## ferric telluride [P-31c]
r2SCAN meta-GGA results
density of states N(E) averaged over approximately E_F ± 0.4 eV: 0.764 states/eV per atom
spin polarization near the Fermi level: -22.43 %
largest atomic spin magnetic moment: 2.580 μ_B

## CrBr3, sheet
DFT-LDA results
E_vac − E_CBM: 4.84 eV

## AlBN₂, two-dimensional structure
PBE+D3 results
remark: without LO-TO splitting
highest phonon wavenumber at q = 0 (without LO–TO splitting): 1269 cm⁻¹

## Pb₄S₃Se [R-3m], under biaxial strain of -4.5% in the (0001) plane, other dimensions fixed
HSE06 hybrid DFT results
remark: doubtful: it includes the strain energy of another functional's geometry
ΔE vs. the undeformed cell: 80.32 meV/atom

## Cs₄I₃Br [Im-3m]
PET-OMat-S+D3(BJ) (machine-learned potential) results
V/N: 46.0 Å^3/atom

## SnSi₂O₆ [C2], at 8 GPa
rigid-ion Morse (force field) results
V/N: 11.2 Å^3/atom

## Cs₃NiCl₅ [I4/mcm]
DFT (PBE) results
remark: doubtful
hole effective mass (harmonic mean over directions): 4.492 m_0

## yttrium orthotantalate [P2₁], (010) biaxial strain, ε = -1%
DFT (PBE) results
V/N: 12.0 Å^3/atom
measured: unstrained YTaO4 (P2/c): volume 12.22 Å³/atom (diffraction)

## PdCd₃ [Pm-3m]
DFT (PBE) results
remark: doubtful
density of states N(E) averaged over approximately E_F ± 0.2 eV: 0.325 states/eV per atom

## Pb₈S₂Se₃Te₃ [Pmm2], -1% [001] uniaxial strain
GFN1-xTB (tight binding) results
V/N: 27.8 Å^3/atom

## Ni3Cu3Si2 [R-3m]
DFT (PBE) results
crystallographic density D_x: 7.690 g/cm3
avg. NN distance r_NN: 2.428 Å
cell parameter a: 3.995 Å
c-axis length: 19.82 Å
average of the 14 shortest interatomic distances from the Si site: 2.621 Å

## fct PtFe
r2SCAN meta-GGA results
remark: not the ground state
magnetic moment per atom: 0.00 Bohr magnetons per atom
measured: net moment 1.7 μB/atom

## tetrataenite (NiFe), initial space group Cmmm
DFT-LDA results
density of states N(E) averaged over approximately E_F ± 0.2 eV: 0.674 states/eV per atom
mean Fermi velocity ⟨v_F⟩: 4.305 10⁵ m/s
spin polarization near the Fermi level: -12.27 %
largest atomic spin magnetic moment: 2.410 μ_B
total-energy difference E − E_P4mm: -21.35 meV/atom
measured: Fe0.5Ni0.5 (alloy, Fm-3m): ordered moment 2.54 μB (single crystal, for Fe, 300 K, disordered, neutron scattering)

## Mg5ZnSe6 [R3]
DFT (PBEsol) results
calculated bandgap: 2.15 eV

## BaAgVF7 [C2]
r2SCAN meta-GGA results
largest atomic spin magnetic moment: 1.070 μ_B

## Lu₆AuCd [Pm-3], at 4 GPa
DFT (PBE) results
V/N: 24.2 Å^3/atom